Computed values

MgMnCl4 (No. 10); r2SCAN; magnetic moment per atom: 0.83 Bohr magnetons per atom
Mg2MnIBr5 (Cm), spins ferromagnetic; PBEsol+SOC; magnetic moment per atom: 0.56 Bohr magnetons per atom
Mn2Ga3 (P-3m1), spins ferromagnetic; LDA; magnetic moment per atom: 0.58 Bohr magnetons per atom
Ca2MnO3 (No. 71), +3.6% uniaxial strain parallel to [010]; optB88-vdW+U; magnetic moment per atom: 0.00 Bohr magnetons per atom
Fe2IrZn (No. 65), 120° spiral magnetic order; HSE06; magnetic moment per atom: 0.00 Bohr magnetons per atom
UHf2O6 (No. 12); r2SCAN; magnetic moment per atom: 0.22 Bohr magnetons per atom
FeRhPd2 (No. 123), 120° spiral magnetic order; LDA; magnetic moment per atom: 0.00 Bohr magnetons per atom
rhombohedral BiFeO3, shear strain of +1.8% between the [1-100] and [11-20] directions; PBEsol; magnetic moment per atom: 0.00 Bohr magnetons per atom; vs measured: BiFeO3 (perovskite): saturation moment per atom = 0.01 μB (in a saturating field, 5 K, weak ferromagnetism of canted antiferromagnet, epitaxial film, SQUID magnetometry)
CoGaGe (No. 129), biaxially strained by +2.4% in the (001) plane, cell otherwise fixed; PBEsol; magnetic moment per atom: 0.18 Bohr magnetons per atom
Eu3ScPt4 (No. 123); r2SCAN; magnetic moment per atom: 2.59 Bohr magnetons per atom
Nb3Co8Zn (No. 156); PBEsol; magnetic moment per atom: 0.22 Bohr magnetons per atom
MnCo5Ga2 (No. 139), under biaxial strain of +2% in the (110) plane; LDA; magnetic moment per atom: 1.07 Bohr magnetons per atom
BaRhAsO6 (P-31c); vdW-DF-C09; magnetic moment per atom: 0.22 Bohr magnetons per atom
Ca2CrSbO6 (No. 12), up-up-down spin configuration; HSE06; magnetic moment per atom: 0.10 Bohr magnetons per atom; vs measured: Ca2CrSbO6 (P21/c): saturation moment per atom = 0.236 μB (powder, 5 K, magnetometry)
CrAu5 (No. 65); AM05; magnetic moment per atom: 0.70 Bohr magnetons per atom
CdMnSSe (Pmm2), spins ferromagnetic; LDA; magnetic moment per atom: 1.24 Bohr magnetons per atom
Rb2CuCrCl6 (No. 164), up-up-down spin configuration; mBEEF; magnetic moment per atom: 0.10 Bohr magnetons per atom
ordered K0.5Rb0.5UO3 (No. 225), +1% uniaxial strain parallel to [111]; LDA+U; magnetic moment per atom: 0.20 Bohr magnetons per atom
Mn2C (No. 58), FM configuration; OFR2; magnetic moment per atom: 1.27 Bohr magnetons per atom
MnFeCo3Ni2Pd (No. 12); PBEsol; magnetic moment per atom: 1.47 Bohr magnetons per atom
W2CoPt2Ni (No. 99), at the lattice parameters of Fe2CoPt2Ni; r2SCAN; magnetic moment per atom: 0.38 Bohr magnetons per atom
InSnCrCl6 (No. 143), shear strain of +4.5% between the [1-100] and [11-20] directions; r²SCAN+rVV10; magnetic moment per atom: 0.33 Bohr magnetons per atom
TaNb2Cr2N5 (No. 44), at p = 5 GPa; HSE06; magnetic moment per atom: 0.48 Bohr magnetons per atom
Co5Pd4Ni (No. 156), -1% uniaxial strain parallel to [1-100]; r2SCAN; magnetic moment per atom: 1.16 Bohr magnetons per atom
TiVSn2S8 (No. 164), under biaxial strain of -2.4% in the (0001) plane; HSE06+D3(BJ); magnetic moment per atom: 0.08 Bohr magnetons per atom
CrAs2Se6 (No. 146); HSE06; magnetic moment per atom: 0.22 Bohr magnetons per atom
Fe5Pt2PdNi2 (P4/mmm); PBEsol; magnetic moment per atom: 1.61 Bohr magnetons per atom
IrNi7 (No. 225); v2-sregTM; magnetic moment per atom: 0.64 Bohr magnetons per atom
Ta2Fe3Co (No. 166), 120° spin configuration; PBEsol; magnetic moment per atom: 0.00 Bohr magnetons per atom
Y5CoHg4 (No. 123); r2SCAN; magnetic moment per atom: 0.07 Bohr magnetons per atom
Ba2CoOsO6 (I4/mmm); r2SCAN (remark: not the ground state); magnetic moment per atom: 0.51 Bohr magnetons per atom
Pt3Fe2Ni2 (No. 44), at p = 15 GPa; HISS; magnetic moment per atom: 1.29 Bohr magnetons per atom